First-principles data

Ba9 Se2 Te1 in C2/m
functional: DFT-PBEsol
bulk modulus: 13 GPa

In3 Na1 P2 S2 in P-4m2
functional: DFT-PBEsol
elastic Debye temperature: 227.4 K

B1 Mo1 W1 in Cmcm
functional: DFT-HSE06
density of states within about 0.2 eV of the Fermi level: 0.308 states/eV per atom

Ag4 Au1 in I4/m, P = 5 GPa
functional: DFT-PBEsol
remark: without LO-TO splitting
highest zone-center phonon frequency: 174 cm-1

SrOF in C2/m
functional: DFT-PBEsol
remark: doubtful
hole mass (harmonic mean over directions): 6.712 m_e

Ga3 In2 P3 Sb2 in R3m
functional: DFT-r2SCAN
remark: without LO-TO splitting
highest zone-center phonon frequency: 360 cm-1

Ca1 Cs1 F6 Sc1 in P-6
functional: DFT-r2SCAN
computed band gap: 6.46 eV

Co1 Cu1 Ti1 W1 in Pmmm, +1% axial strain in the [001] direction
functional: DFT-r2SCAN
computed band gap: 0.00 eV

CdI2-type hafnium disulphide, sheared by +2.4% between the [1-100] and [11-20] axes
functional: TM
computed smallest direct gap: 1.922 eV

InGaS2 in I4/mcm
functional: PET-OMAD-S (machine-learned potential)
elastic constant C44: 23.04 GPa
Poisson's ratio (Hill average): 0.221
longitudinal speed of sound in a polycrystal: 3.883 km/s
transverse speed of sound in a polycrystal: 2.323 km/s
elastic Debye temperature: 272.5 K

D019 Mn3Ge
functional: PET-OMat-S (machine-learned potential)
lowest optical phonon at the zone centre (negative if imaginary): 104.5 cm⁻¹

BaRuAsO6 in P312
functional: DFT-r2SCAN
remark: not the ground state
lattice constant a: 5.070 Å
lattice constant c: 5.797 Å
density: 5.268 g/cm³
mean distance to the nearest neighbour: 1.950 Å

CdZn5S4Te2 in P3m1
functional: PBEsol+SOC
remark: doubtful: it includes the strain energy of another functional's geometry
formation energy: -0.57 eV/atom

tellurium trioxide in R-3c
functional: r²SCAN+D4
volume: 11.3 Å³/atom
lab value: volume = 11.35 Å³/atom (diffraction)

NiCu2Al3 in Cmmm
functional: DFT-PBEsol
bulk modulus: 148 GPa

Bi1 Mg2 P3 Si2 in C2
functional: DFT-r2SCAN
volume: 23.3 Å³/atom